{"formula": "gallium(III) antimonide", "sg": "Fm-3m", "xc": "PET-MAD-S 1.6 (machine-learned potential)", "cell volume per atom [Å³/atom]": 24}
{"formula": "Y4P2S3", "sg": "P-6m2", "xc": "PBE", "cell volume per atom [Å³/atom]": 25}
{"formula": "Hf2PbSiO8", "sg": "I-4m2", "xc": "PBEsol", "cell volume per atom [Å³/atom]": 12}
{"formula": "ordered Sn0.125Si0.875", "sg": "Cm", "xc": "GFN1-xTB (tight binding)", "cell volume per atom [Å³/atom]": 23}
{"formula": "ordered Ta1.5Nb0.5S5", "sg": "P4mm", "xc": "MACE-MPA-0 (machine-learned potential)", "cell volume per atom [Å³/atom]": 35}
{"formula": "ordered In0.5Ga0.5Te", "sg": "P6_3mc", "xc": "PET-OMAD-S+D3(BJ) (machine-learned potential)", "cell volume per atom [Å³/atom]": 30}
{"formula": "FeSi-type OsSi", "sg": "P213", "xc": "SevenNet-l3i5 (machine-learned potential)", "cell volume per atom [Å³/atom]": 14, "experiment": "volume 13.22 Å³/atom (diffraction)"}
{"formula": "ZnCdGa4Se8", "sg": "C2", "xc": "r2SCAN", "cell volume per atom [Å³/atom]": 25}
{"formula": "NbVO5", "sg": "Cm", "case": "-1.2% (010) biaxial strain", "xc": "PBEsol", "cell volume per atom [Å³/atom]": 13}
{"formula": "Na2CoSnO4", "sg": "C2/m", "xc": "PET-OMat-S (machine-learned potential)", "cell volume per atom [Å³/atom]": 12}
{"formula": "TaPbSe2", "sg": "P-6m2", "case": "-1% strain applied along the [11-20] axis", "xc": "SevenNet-l3i5 (machine-learned potential)", "cell volume per atom [Å³/atom]": 25, "experiment": "unstrained TaPbSe2 (P-6m2): volume 23.96 Å³/atom (diffraction)"}
{"formula": "CdSnPAs", "sg": "R3m", "case": "-1.6% strain applied along the [0001] axis", "xc": "PBEsol", "cell volume per atom [Å³/atom]": 27}
{"formula": "MnTaO2S2", "sg": "Pm", "case": "external pressure of 8 GPa", "xc": "PBEsol", "cell volume per atom [Å³/atom]": 13}
{"formula": "LiInOTe", "sg": "Pmm2", "xc": "PBE", "cell volume per atom [Å³/atom]": 22}
{"formula": "mitrofanovite Pt3Te4", "case": "-0.8% (0001) biaxial strain", "xc": "PBE+D3(BJ)", "cell volume per atom [Å³/atom]": 23, "experiment": "unstrained Pt3Te4 (R-3m): volume 23.21 Å³/atom (diffraction)"}
{"formula": "HfSn3S3Se5", "sg": "Pm", "xc": "PBE+D3(BJ)", "cell volume per atom [Å³/atom]": 24}
{"formula": "Ca3MgO4", "sg": "P4/mmm", "xc": "SevenNet-l3i5 (machine-learned potential)", "cell volume per atom [Å³/atom]": 13}
{"formula": "ordered GaP0.5As0.5", "sg": "Pmn2_1", "case": "+2% (001) biaxial strain", "xc": "GFN1-xTB (tight binding)", "cell volume per atom [Å³/atom]": 24}
{"formula": "SnGe2S3", "sg": "I4/mmm", "xc": "SevenNet-0 (machine-learned potential)", "cell volume per atom [Å³/atom]": 23}
{"formula": "PbGe5", "sg": "C2/m", "case": "+1.5% strain applied along the [100] axis", "xc": "WC", "cell volume per atom [Å³/atom]": 26}
{"formula": "ordered Zr0.25Ti0.75O2", "sg": "C222", "case": "-2.4% strain applied along the [001] axis", "xc": "GFN1-xTB (tight binding)", "cell volume per atom [Å³/atom]": 11}
{"formula": "Pt3NiGeSi3", "sg": "Pm", "case": "external pressure of 8 GPa", "xc": "PBE", "cell volume per atom [Å³/atom]": 14}
{"formula": "cubic rhenium(VI) oxide", "sg": "Pm-3m", "case": "-1% strain applied along the [001] axis", "xc": "MACE-MPA-0 (machine-learned potential)", "cell volume per atom [Å³/atom]": 13, "experiment": "unstrained ReO3 (Pm-3m): volume 13.02 Å³/atom (diffraction)"}
{"formula": "MgScSe2I", "sg": "I-4m2", "xc": "PBEsol", "cell volume per atom [Å³/atom]": 29}